Simulation summary

Formula	Symmetry	Case	Method	Remark	Result	lab value
ferroelectric sodium nitrite	-	-	PBE0@PBE	-	calculated band gap 5.2 eV	optical gap = 3.22 eV (77 K, optical absorption onset)
In3AsSb2	Imm2	-	PBE	-	volume 34 Å³ per atom	-
nitratine (NaNO3)	R-3c	-	PBE	without LO-TO splitting	top optical phonon 1340 cm⁻¹	NaNO3 (R-3c): highest zone-centre phonon = 1384 cm⁻¹ (powder, film, micro-Raman)
cubic BaTiO3	Pm-3m	-1.6% uniaxial strain along [110]	GW (G0W0@PBE)	-	calculated smallest direct gap 3.078 eV	unstrained BaTiO3 (Pm-3m): band gap = 3.41 eV (thermal gap from high-temperature equilibrium conductivity (above 600 C), conductivity minimum vs PO2)
H2CdTiO4	Pm	-	MACE-MPA-0 (machine-learned potential)	-	energy of formation -1.9 eV per atom	-
Zn2Mg5O7	I4/mmm	-	SevenNet-l3i5 (machine-learned potential)	-	lowest optical phonon at the zone centre (negative if imaginary) 87.74 cm⁻¹	-
CoPd	R-3m	(0001) plane strained biaxially by -2.25%	PBEsol	not the ground state	density of states within about 0.4 eV of the Fermi level 1.515 states/eV per atom; largest spin moment on one atom 1.802 μB; energy relative to the unstrained cell 17.62 meV/atom; mean in-plane stress, positive in tension -10.23 GPa	unstrained Co0.5Pd0.5 (alloy, Fm-3m): ordered moment = 1.97 μB (for Co, magnetic diffuse neutron scattering)
ordered In0.5Ga0.5Te0.5Se0.5	P2/m	+0.8% axial strain in the [001] direction	r2SCAN	-	lattice constant a 7.165 Å; lattice constant b 4.166 Å; lattice constant c 10.42 Å; density 6.264 g/cm³; mean distance to the nearest neighbour 2.883 Å; shortest distance from Se to its first shell of neighbours 2.837 Å	-
Pd3Co3FeMn	Pmmm	using the MnFeCo3Ni3 cell parameters	LDA	-	mean distance to the nearest neighbour 2.367 Å; mean distance from the Pd site to its 12 nearest neighbours 2.437 Å	-
tungsten diselenide	-	two-dimensional crystal, both in-plane lattice constants changed by +4%	SevenNet-l3i5 (machine-learned potential)	-	lowest optical phonon at the zone centre (negative if imaginary) 123.5 cm⁻¹	-
potassium hexachlorostannate	Fm-3m	+2.4% axial strain in the [110] direction	HSE06	-	calculated smallest direct gap 3.607 eV	-
ordered WS1.5Se0.5	-	two-dimensional crystal, both in-plane lattice constants changed by +2%	PBE	doubtful	ionization potential 5.6 eV	-